Calculated properties

Sc6RhTe2 (P-62m) by PBEsol → energy of formation -0.83 eV/atom
Al3PAsSb (P3m1) by SevenNet-l3i5 (machine-learned potential) → energy of formation -0.39 eV/atom
Li3Hg2SbO6 (C2/m) by r²SCAN (remark: doubtful: it includes the strain energy of another functional's geometry) → energy of formation -1.42 eV/atom
TaNb2Ru9 (P4/mmm) by PBEsol (remark: doubtful: it includes the strain energy of another functional's geometry) → energy of formation -0.13 eV/atom
InAgO (P4/mmm) by PBE → energy of formation -0.24 eV/atom
6H-zinc sulfide, starting from P63mc structure 2 by optB88-vdW → energy of formation -0.95 eV/atom; vs experiment: ZnS (phase not stated): formation enthalpy = -205 kJ/mol (298 K)
WNbS2Te2 (P-6m2) by r²SCAN+D3(BJ) → energy of formation -0.68 eV/atom
CuPt-ordered InAlP2 (R3m) by PW91 (remark: doubtful: it includes the strain energy of another functional's geometry) → energy of formation -0.43 eV/atom
Cd2SeTe (P3m1) by PBEsol → energy of formation -0.45 eV/atom
L10 CoNi (P4/mmm) by r²SCAN (remark: doubtful: it includes the strain energy of another functional's geometry) → energy of formation -0.02 eV/atom
InLiTe (Pnma) by LDA (remark: doubtful: it includes the strain energy of another functional's geometry) → energy of formation -0.58 eV/atom
Mg4ZrSiO8 (C2/m) by r²SCAN (remark: doubtful: it includes the strain energy of another functional's geometry) → energy of formation -3.07 eV/atom
AgCu7O4 (R-3m) by PBE → energy of formation -0.35 eV/atom
β-Si3N4 (P63/m), started as P63/m by LDA (remark: doubtful: it includes the strain energy of another functional's geometry) → energy of formation -1.40 eV/atom; vs experiment: formation enthalpy = -828 kJ/mol (powder, 298.15 K, fluorine combustion calorimetry)
In2GaAs2Sb (P3m1) by r²SCAN (remark: doubtful: it includes the strain energy of another functional's geometry) → energy of formation -0.29 eV/atom
NbWS2Se2 (P-6m2) by r²SCAN (remark: doubtful: it includes the strain energy of another functional's geometry) → energy of formation -0.89 eV/atom
LuVHg (Fmm2) by PBEsol → energy of formation 0.01 eV/atom
TaMo2Si6 (C222) by r²SCAN+rVV10 (remark: doubtful: it includes the strain energy of another functional's geometry) → energy of formation -0.44 eV/atom
BaSn3O4, sheet by PBE (remark: doubtful: it includes the strain energy of another functional's geometry) → energy of formation -1.50 eV/atom
ZrPt3Se5Te3 (P3m1) by r²SCAN (remark: doubtful: it includes the strain energy of another functional's geometry) → energy of formation -0.70 eV/atom
InGaAsSb (Cm) by r²SCAN (remark: doubtful: it includes the strain energy of another functional's geometry) → energy of formation -0.27 eV/atom
NbWS4 (P-6m2) by MACE-MPA-0 (machine-learned potential) (remark: doubtful: it includes the strain energy of another functional's geometry) → energy of formation -0.87 eV/atom
ScPb2BiO6 (Fm-3m) by MACE-MPA-0 (machine-learned potential) → energy of formation -1.72 eV/atom
fluorite titanium dioxide by PBEsol → energy of formation -2.90 eV/atom; vs experiment: TiO2 (TiO2 type): formation enthalpy = -945 kJ/mol
NaAg4Sb2 (R-3m) by r²SCAN → energy of formation -0.12 eV/atom
Pt5InPb (P4/mmm) by PET-OMat-S (machine-learned potential) → energy of formation -0.21 eV/atom
SnCdO2 (Cm) by LDA (remark: doubtful: it includes the strain energy of another functional's geometry) → energy of formation -1.31 eV/atom
PdSeS (Pca21) by rev-vdW-DF2 → energy of formation -0.31 eV/atom
LiAgCSe3 (Cc) by revPBE → energy of formation -0.02 eV/atom
Pd4AuCuSn2 (Amm2) by PBEsol → energy of formation -0.38 eV/atom
InAuP2O6 (C2) by PBE+D3(BJ) → energy of formation -1.40 eV/atom
HfZr (P-6m2) by PBEsol → energy of formation 0.00 eV/atom